Simulation summary

With PET-OMat-S+D3(BJ) (machine-learned potential), we obtain for beta-Ge3N4 (P63/m) (-1.5% uniaxial strain along [1-100]) a total energy per atom referenced to zero strain of 1.812 meV/atom and a longitudinal stress in uniaxial tension (+) or compression (−) of -3.073 GPa.
Calculations on TaMo5N6 (C2/m) (+3% biaxial strain in the (001) plane, other dimensions held) with DFT-LDA yield an average DOS within approximately ±0.4 eV of the Fermi level of 0.435 states/eV per atom, a total energy per atom referenced to zero strain of 42.84 meV/atom and a mean biaxial stress (tension positive) of 22.57 GPa.
With MACE-MPA-0 (machine-learned potential), we obtain for ordered TlGaSe$_{0.5}$Te$_{1.5}$ (Fmm2) a formation energy of -0.44 eV per atom.
With DFT (PBE), we obtain for SrAg$_2$ZrSe$_4$ (Cmm2) a formation energy of -1.01 eV per atom.
Calculations on MnNbSi$_2$ (P2$_1$) with DFT (PBEsol) yield a total magnetic moment per atom of 0.26 μB per atom.
Experiment gives unstrained Sb2Te3 (R-3m) a volume of 31.24 Å³/atom (diffraction). Calculations on Sb$_2$Te$_3$ (R-3m) ((0001) plane strained biaxially by -4.5%) with MACE-MPA-0+D3(BJ) (machine-learned potential) yield a volume of 30.3 Å3/atom.
Calculations on W$_3$VS$_7$Se (P3m1) with rev-vdW-DF2 yield a total magnetic moment per atom of 0.06 μB per atom.
With PET-OMat-S (machine-learned potential), we obtain for Cu$_3$Mn (Pmmm) (+3% (001) biaxial strain, out-of-plane dimension fixed) (remark: doubtful: it relaxed to a cell whose proportions differ from the given one's by over 8%) a total energy per atom referenced to zero strain of 16.39 meV/atom and a mean biaxial stress (tension positive) of 6.662 GPa.
With MACE-MPA-0 (machine-learned potential), we obtain for PbCaNb$_2$O$_6$ (P4/mmm) a formation energy of -2.46 eV per atom.
Calculations on TiSiN$_2$O (Cc) with MACE-MPA-0+D3(BJ) (machine-learned potential) (remark: doubtful: it relaxed to a cell whose proportions differ from the given one's by over 8%) yield a lowest optical-branch frequency at the BZ center (negative for an imaginary mode) of 115.2 cm-1.
Experimentally, unstrained MoP (P-6m2) has a volume of 14.35 Å³/atom (diffraction). With optB88-vdW, we obtain for MoP (P-6m2) (-2.4% biaxial strain in the (0001) plane) a volume of 14.3 Å3/atom.
With rev-vdW-DF2, we obtain for GeBi2Sb2Te7 (P-3m1) (-1.2% biaxial strain in the (0001) plane) a volume of 32.0 Å3/atom.
Calculations on ordered Hf$_{0.5}$Zr$_{0.5}$O$_2$ (P2$_1$2$_1$2) with r2SCAN meta-GGA yield a formation energy of -3.83 eV per atom.
Calculations on ordered Cu$_2$Sb$_{0.25}$As$_{0.75}$ (Amm2) ((010) plane strained biaxially by +1%) with r2SCAN meta-GGA yield a cell parameter a of 3.860 Å, a b-axis length of 7.615 Å, a unit-cell edge length c of 11.99 Å, a ρ$_{calc}$ of 8.056 g/cc, an avg. NN distance r$_{NN}$ of 2.504 Å and a shortest bond length from Cu to its first coordination sphere of 2.488 Å.
Calculations on Ti$_3$MoSi$_4$ (Pm) (ε_[010] = +2%, uniaxial) with DFT (PBE) yield a cell parameter a of 4.957 Å, a b-axis length of 3.740 Å, a unit-cell edge length c of 6.375 Å, a ρ$_{calc}$ of 4.945 g/cc, an avg. NN distance r$_{NN}$ of 2.486 Å and a shortest bond length from Mo to its first coordination sphere of 2.543 Å.
With DFT (PBE), we obtain for γ′-Cu$_3$Al ((010) plane strained biaxially by -0.5%) an average DOS within approximately ±0.2 eV of the Fermi level of 0.333 states/eV per atom, a total energy per atom referenced to zero strain of 0.547 meV/atom and a mean biaxial stress (tension positive) of -1.020 GPa.
With DFT-LDA, we obtain for NaAu$_5$ (P6/mmm) a volume of 19.7 Å3/atom.
With DFT (PBE), we obtain for SnO$_2$ (I4/m) (ε_[001] = -1.6%, uniaxial) a total energy per atom referenced to zero strain of 3.033 meV/atom and a longitudinal stress in uniaxial tension (+) or compression (−) of -3.782 GPa.
Calculations on Heusler Ni$_2$CuSn with DFT (PBEsol) yield an average DOS within approximately ±0.2 eV of the Fermi level of 0.531 states/eV per atom and an average band velocity magnitude at E$_F$ of 6.324 10⁵ m/s.
Calculations on HfWN (Cm) with PET-MAD-S 1.6 (machine-learned potential) yield a formation energy of -0.86 eV per atom.
Calculations on Ga2TeS (Fmmm) with PET-MAD-S 1.6 (machine-learned potential) (remark: without LO-TO splitting) yield an ω$_{max}$(Γ) of 363 cm-1.
With DFT (PBEsol), we obtain for defect stannite ZnGa$_2$S$_4$ (remark: doubtful: it includes the strain energy of another functional's geometry) an energy per atom referenced to the I-4 atomic arrangement of 6.479 meV/atom.
With DFT (PBEsol), we obtain for KSrZrNbO$_6$ (P4/nmm) ((001) plane strained biaxially by +2.25%) (remark: doubtful: two programs disagree under PBEsol) a total energy per atom referenced to zero strain of 15.81 meV/atom.
Calculations on ordered Ga$_{0.5}$Al$_{0.5}$ (R-3m) with DFT-LDA (remark: doubtful: it includes the strain energy of another functional's geometry) yield a formation energy of 0.03 eV per atom.